Crystal & Space group & System & Theory & Remark & Volume [Å³/atom] & expt. \\
\hline
Ru$_{3}$Pt & Pmm2 & uniaxial strain ε = +1.6% along [010] & r2SCAN meta-GGA & - & 14 & - \\
YSc$_{2}$GaN$_{4}$ & P4/mmm & - & GGA-PBE & - & 12 & - \\
WVO$_{4}$ & Cmmm & - & vdW-DF2 & - & 11 & - \\
Bi$_{7}$Sb & R3m & uniaxial strain ε = -2% along [0001] & MACE-MPA-0 (machine-learned potential) & - & 36 & - \\
CuSiO$_{3}$ & Pmn2$_{1}$ & - & DFT-LDA & - & 12 & CuSiO3 (R-3): volume 15.50 Å³/atom (diffraction) \\
anatase (TiO$_{2}$) & - & - & DFT-LDA & - & 11 & volume 11.36 Å³/atom (diffraction) \\
La2SSe2 & P-6m2 & - & GGA-PBE & - & 35 & - \\
MnGaGe & P4/nmm & +1% equibiaxial strain in (100) & PET-OMat-S (machine-learned potential) & - & 15 & - \\
SnGe2O6 & C2 & - & rigid-ion Morse (force field) & - & 18 & - \\
AuIn & P3m1 & - & PET-MAD-S 1.6 (machine-learned potential) & - & 23 & - \\
Cd$_{7}$S$_{2}$Se$_{5}$ & R-3m & - & GGA-PBEsol & - & 22 & - \\
GaAlO$_{3}$ & Cm & +0.8% equibiaxial strain in (001) & GGA-PBE & - & 10 & - \\
21R-ZnS & R3m & started as R3m (form 1) & PET-OMat-S (machine-learned potential) & - & 20 & ZnS (4-layer polytype, P63mc): volume 19.81 Å³/atom (diffraction) \\
RbInZr$_{2}$O$_{6}$ & I-42m & - & GGA-PBE & - & 14 & - \\
wurtzite GaP & P63mc & - & GGA-PBEsol & - & 20 & GaP (F-43m): volume 20.24 Å³/atom (diffraction) \\
Co$_{3}$NiSi$_{8}$ & C2/m & - & GFN1-xTB (tight binding) & - & 14 & - \\
ordered Hf$_{0.4}$Ti$_{0.6}$N & R-3m & +1% equibiaxial strain in (0001) & PET-OMat-S (machine-learned potential) & - & 11 & - \\
BaCaPd$_{4}$P$_{4}$ & I4/mmm & - & PET-OMAD-S (machine-learned potential) & - & 18 & - \\
MgS & P63mc & - & PET-OMat-S (machine-learned potential) & - & 23 & MgS (Fm-3m): volume 17.61 Å³/atom (diffraction) \\
Ta$_{2}$Nb$_{4}$CN$_{2}$ & C2 & uniaxial strain ε = +0.5% along [001] & PET-OMat-S (machine-learned potential) & - & 14 & - \\
GeSnSSe & R3m & -2% equibiaxial strain in (0001) & PET-OMat-S (machine-learned potential) & - & 25 & - \\
HfCl$_{3}$ & P6$_{3}$/mcm & at 0.5 GPa & DFT-LDA & - & 23 & - \\
InGa2N3 & P3m1 & - & GGA-PBEsol & - & 13 & - \\
WNb$_{2}$VO$_{8}$ & Pm & - & PET-OMat-S (machine-learned potential) & doubtful: it relaxed to a cell whose proportions differ from the given one's by over 8% & 12 & - \\